Crystal; Symmetry; System; experimental value; Functional; Remark; Result
CrN5Ta2V2; P3m1, #156; uniaxial strain ∥ [0001]: +1%; -; DFT-PBEsol; -; volume 9.3 Å³/atom
PbSeTeZn; P3m1, #156; -; -; DFT-PBE; without LO-TO splitting; highest zone-center phonon 177 cm-1
TiTaSi2; Pm; at 5 GPa; -; DFT-r2SCAN; -; "lattice constant a 4.446 Å; lattice constant b 7.466 Å; lattice constant c 7.056 Å; density 8.081 g/cm³; mean distance to the nearest neighbour 2.552 Å; shortest distance from Si to its first shell of neighbours 2.533 Å"
GaInMgO4; R3m, #160; uniaxial strain ∥ [0001]: +1%; -; DFT-PBEsol; -; electron effective mass 0.24 m_e
μ-Fe7Nb6; -; (0001) biaxial strain, ε = +1%; -; MEAM (force field); -; volume 14.6 Å³/atom
AgCl5Na4; Immm, #71; uniaxial strain ∥ [010]: -1.5%; -; DFT-PBE; -; "lattice constant a 4.037 Å; lattice constant b 5.579 Å; lattice constant c 20.06 Å; density 2.773 g/cm³; mean distance to the nearest neighbour 2.789 Å; shortest distance from Na to its first shell of neighbours 2.789 Å"
hcp Mg; P63/mmc; -1% biaxial strain in the (0001) plane; "unstrained Mg (hcp, P63/mmc): density = 1.75 g/cm³ (273 K); unstrained Mg (hex, P63/mmc): a = 3.21 Å"; DFT-PBEsol; -; "lattice constant a 3.156 Å; lattice constant c 5.134 Å; density 1.823 g/cm³; mean distance to the nearest neighbour 3.148 Å; shortest distance from Mg to its first shell of neighbours 3.148 Å; longest distance from Mg to its first shell of neighbours 3.156 Å"
AuBO2; P3m1, #156; -; -; DFT-PBEsol; -; calculated band gap 0.00 eV
ordered Cd0.5Zn0.5S0.75Se0.25; P3m1, #156; +3% (0001) biaxial strain, out-of-plane dimension fixed; -; DFT-PBEsol; -; "mean distance to the nearest neighbour 2.464 Å; shortest distance from Zn to its first shell of neighbours 2.339 Å; longest distance from Zn to its first shell of neighbours 2.503 Å"
anti-CdI2-type Ti2O; P-3m1; -; -; r2SCAN+rVV10; -; density of states within about 0.2 eV of the Fermi level 0.327 states/eV per atom
rocksalt NZr; -; (001) biaxial strain, ε = +3%; unstrained NZr (Fm-3m): volume = 11.99 Å³/atom (diffraction); MACE-MPA-0 (machine-learned potential); -; volume 12.8 Å³/atom
α-cristobalite-like CO2; P41212, #92; -; -; GLLB-SC; -; calculated band gap 10.45 eV
BLaPd3; Pm-3m, #221; under 8 GPa pressure; BLaPd3 (Pm-3m) at ambient pressure: volume = 15.13 Å³/atom (diffraction); DFT-PBEsol; -; volume 15.6 Å³/atom
Ag2NiO8V3; R-3m, #166; -; -; PBE+U; -; "lattice constant a 6.101 Å; lattice constant c 15.68 Å"
ordered CdSe0.5Te0.5; R-3m, #166; -; -; PET-OMAD-S (machine-learned potential); without LO-TO splitting; highest zone-center phonon 135 cm-1
Ag2Al2Au3Cu2; P3m1, #156; -; -; DFT-PBEsol; -; density of states within about 0.2 eV of the Fermi level 0.280 states/eV per atom